{"formula": "Al(IO3)3", "sg": "P63", "xc": "HSE", "computed least direct gap [eV]": 5.04, "computed band gap with spin-orbit coupling [eV]": 4.85, "computed least direct gap with spin-orbit coupling [eV]": 4.95}
{"formula": "C₁₂H₁₅ClN₂O₅", "sg": "P1̄", "xc": "HSE", "computed least direct gap [eV]": 4.34, "computed band gap with spin-orbit coupling [eV]": 4.34}
{"formula": "PbGd₂F₈", "sg": "C2/m", "xc": "HSE", "computed least direct gap [eV]": 7.38, "computed band gap with spin-orbit coupling [eV]": 6.56}
{"formula": "B", "sg": "Pnnm", "xc": "GW (G₀W₀@r²SCAN)", "computed least direct gap [eV]": 2.37, "quasiparticle weight at valence top": 0.79, "quasiparticle weight at conduction bottom": 0.80, "measured": "band gap = 2.1 eV (near-infrared and optical absorption edge)"}